Calculated properties

According to MS0, Pt₃Cd₂ (space group P-3m1) has a mean atomic volume of 16.2 A^3/atom.
At the SevenNet-l3i5 (machine-learned potential) level, SrZnO2 (space group R-3m) (remark: without LO-TO splitting) shows an ω_max(Γ) of 780 cm⁻¹.
At the HSE06 hybrid DFT level, Rb₃ClI₂ (space group P-3m1) (on the lattice of Cs3ClI2) shows a calculated band-gap energy of 4.50 eV.
Measurements on unstrained Ca2SnO4 (Pbam) find a volume of 13.02 Å³/atom (diffraction). At the rigid-ion Morse (force field) level, Ca₂SnO₄ (space group Pbam) (+1.5% biaxial strain in the (001) plane) shows a mean atomic volume of 13.4 A^3/atom.
At the GW (G0W0 from HSE06) level, CdAlSbSe (space group R3m) (-3% biaxial strain in the (0001) plane, other dimensions held) shows a calculated band-gap energy of 1.64 eV.
At the r2SCAN meta-GGA level, NaAlS₂ (space group I-4m2) shows a mean atomic volume of 20.2 A^3/atom.
According to DFT (PBEsol), ordered In₀.₂₅Al₀.₇₅P₀.₇₅Sb₀.₂₅ (space group P3m1) has an isotropic aggregate V_S of 3.130 km/s and a Debye temperature derived from elastic moduli of 361.9 K.
At the HSE06 hybrid DFT level, ZrTiAg2Si4 (space group P4mm) shows a mean atomic volume of 16.0 A^3/atom.